EAM (force field) gives Ni₃Fe (R3̄m) (uniaxial strain ε = -1% along [112̄0]) a mean atomic volume of 10.7 Å³ per atom. Experiment gives unstrained Ni3Fe (Pm-3m) a volume of 11.14 Å³/atom (diffraction).